Computed values

[r2SCAN+rVV10] monoclinic AlCl3 (C2/m, #12): cell volume per atom = 22.1 Å^3/atom [observed: volume = 22.09 Å³/atom (diffraction)]
[HSE06] langasite-type La3Ga5SnO14: cell volume per atom = 13.3 Å^3/atom [observed: volume = 13.19 Å³/atom (diffraction)]
[r2SCAN] orthorhombic MgInCrSe4 (Imma, #74): cell volume per atom = 24.0 Å^3/atom
[r2SCAN] cubic Pd2HfGa (Fm-3m, #225): cell volume per atom = 16.1 Å^3/atom